Calculated properties

* Y2Ni2BiSb (R3m, rhombohedral): DFT-LDA theoretical electronic band gap 0.3 eV
* In (P63/mmc, hexagonal): rSCAN (remark: doubtful) DOS within ~0.2 eV of E_F 0.432 states/eV per atom, mean Fermi velocity ⟨v_F⟩ 11.17 10⁵ m/s
* Mg2SSe (P3m1), (11-20) surface, 10.3 Å film: HSEsol theoretical electronic band gap 3.8 eV
* SrCaMo2O8 (I-4, tetragonal): HSE06@PBE theoretical electronic band gap 5.4 eV
* PbSnO3 (Cmcm, orthorhombic): PBEsol0 theoretical direct band gap 3.954 eV [observed: PbSnO3 (Fd-3m): band gap = 2.8 eV (powder, UV-vis diffuse reflectance)]
* Si2N2O, film with its surfaces parallel to the (110) planes, ≈9 Å thick, N → P substitution at the outermost N sites: HSE06@PBE IP 6.4 eV
* Co3PtPd8Ni4 (R3m): GGA-PBEsol (remark: doubtful: the cell and its end members may not have kept one structure) mixing enthalpy with respect to R3m CoPd2Ni and R3m PtPd2Ni 1.968 meV atom⁻¹
* B20 MnSi (P213), (001) surface, 9.1 Å film: GGA-PBEsol net spin moment 0.8 Bohr magnetons per atom
* AlN (F-43m), (110) surface, 9.3 Å film: DFT-LDA IP 6.0 eV [observed: AlN (P63mc): ionisation energy = 9.5 eV (air-exposed epitaxial film, unchanged after sputter and anneal, synchrotron ARUPS)]
* WMoSe4 (C2/m), sheet, 2 layers: HSE theoretical electronic band gap 1.7 eV [observed: Mo0.5W0.5Se2 (monolayer, P63/mmc): optical gap = 1.65 eV (monolayer, 12 K, photoluminescence)]
* CoAg (R-3m, rhombohedral), (11-20) surface, 6.8 Å slab: WC DOS within ~0.2 eV of E_F 1.129 states/eV per atom, spin polarisation in the vicinity of the Fermi level -68.24 %, largest local magnetic moment (spin contribution) 1.924 Bohr magnetons
* W2MoS6 (Cm, monoclinic), 2D slab, layer count 2: HSE06@PBE (remark: doubtful) conduction band minimum below the vacuum level 3.8 eV
* Mo4SSe3Te4 (P3m1, trigonal), Ta-for-Mo substitution (next to 6 Te), 1 of 16 replaced: rVV10 (remark: doubtful: the moment doesn't fit the electron count, so bands are partly filled on this k-mesh) total spin magnetic moment of the cell 0.837 Bohr magnetons, largest local magnetic moment (spin contribution) 0.141 Bohr magnetons
* Pb2SSe (R-3m, rhombohedral), neutral S monovacancy, 28-atom host supercell: r²SCAN average outward breathing displacement of the defect's nearest neighbours -0.052 Å, maximum host-atom displacement Δr_max 0.057 Å
* Hf2TiVO8 (Pm), Cl substituting for O (site 3 of 8), 1 in 16: WC (remark: doubtful: it includes the strain energy of another functional's geometry) substitution energy 2.4 eV
* Mg2TiSiO6 (Cm, monoclinic): RPBE theoretical electronic band gap 2.1 eV
* TiMg (Pm-3m, cubic): GGA-PBEsol lattice parameter along the a axis 3.325 Å, density ρ 3.261 g/cm³, nearest-neighbor distance averaged over all atoms 2.879 Å, shortest interatomic distance d_min 2.879 Å
* CaPd2Ge2 (I4/mmm, tetragonal), (1 0 0) surface, 4.4 Å slab: optB88-vdW (remark: doubtful: it includes the strain energy of another functional's geometry) specific surface energy 1.0 J m⁻²
* Ru2GeSi (P21, monoclinic), (1 0 0) surface, 14.3 Å slab: GGA-PBEsol nearest-neighbor distance averaged over all atoms 2.421 Å, film thickness (nucleus to nucleus) 12.78 Å, shortest interatomic distance d_min 2.371 Å
* ScCdInO4 (R3m, rhombohedral): GGA-PBE (remark: without LO-TO splitting) highest optical phonon frequency at Γ 553 cm⁻¹
* γ-TiCu (P4/nmm), (001) surface, 5.9 Å film: GGA-PBE specific surface energy 2.7 J m⁻²
* half-Heusler TiPtGe (F-43m, cubic): HSEsol theoretical largest E_g near the Fermi energy 1.647 eV, theoretical occupied-unoccupied gap 1.647 eV
* Sc3In2N5 (C2/m), (100) surface, 9.2 Å film: SevenNet-l3i5 (machine-learned potential) specific surface energy 1.7 J m⁻²
* GaBAl6N8 (Pm, monoclinic): optB88-vdW (remark: doubtful: it includes the strain energy of another functional's geometry) mixing enthalpy with respect to Pm GaAl3N4 and Pm BAl3N4 20.68 meV atom⁻¹